Q: What does MACE-MPA-0 (machine-learned potential) give for Sr₂HfZrO₆ (Pmm2)?
A: The modulus of rigidity (Hill average) is 60.03 GPa and the E_VRH is 157.8 GPa.

Q: What does PBE+D3(BJ) give for Li5Cl4Br (I4/mmm)?
A: The lowest zone-centre optic mode frequency (negative when imaginary) is 68.61 cm^-1.

Task: estimate the PET-OMAD-S (machine-learned potential) result for GeSi₉C₂ (Cm) (-1.5% (010) biaxial strain).
Answer: elastic strain energy 5.123 meV per atom and average in-plane stress (tensile positive) -3.434 GPa

Task: estimate the PET-OMAD-S (machine-learned potential) result for cubic dimagnesium stannide (+4.5% shear deformation between [001] and [110]).
Answer: elastic strain energy 4.025 meV per atom and shearing stress 1.123 GPa

Task: estimate the GGA-PBEsol result for Co₄Ti₃Al (Im3̄m).
Answer: magnetic moment per atom 0.3 μ_B/atom

Q: What does PET-MAD-S 1.6 (machine-learned potential) give for CaPb₂Zr₃O₉ (P4mm) (-1.5% (001) biaxial strain)?
A: The elastic strain energy is 4.364 meV per atom and the average in-plane stress (tensile positive) is -3.092 GPa.

Q: What does rVV10 give for Mn₂AsBr (P3m1)?
A: The total density of states (TDOS) at EF is 0.405 states/eV per atom, the mean Fermi velocity ⟨vF⟩ is 1.332 10⁵ m/s and the maximum local spin moment is 3.514 Bohr magnetons.

Task: estimate the r²SCAN result for In₃GaP₄ (I422) (at 0.5 GPa).
Answer: mean atomic volume 20 Å³ per atom

Task: estimate the GGA-PBE result for epsilon-Ag₃Sn (Pmmn) (+3% (010) biaxial strain) (remark: doubtful).
Answer: elastic strain energy 13.30 meV per atom

Q: What does PET-OMat-S (machine-learned potential) give for In5GaPBi5 (Pmm2) (remark: doubtful: it includes the strain energy of another functional's geometry)?
A: The formation energy per atom is 0.1 eV/atom.

In the lab, PbTiO3 (P4mm) shows a volume of 12.67 Å³/atom (158 K, diffraction).
Task: estimate the r2SCAN+SOC result for lead titanium oxide (P4mm).
Answer: mean atomic volume 13 Å³ per atom

Q: What does GGA-PBE give for Ca₂MgZn₃O₆ (R3) (-3% (0001) biaxial strain)?
A: The lattice parameter along the a axis is 5.831 Å, the lattice constant c is 16.50 Å, the D_calc is 4.067 g/cc, the nearest-neighbor distance averaged over all atoms is 2.009 Å, the d_min(Ca–first shell) is 2.164 Å and the longest Ca bond length in the first coordination shell is 2.514 Å.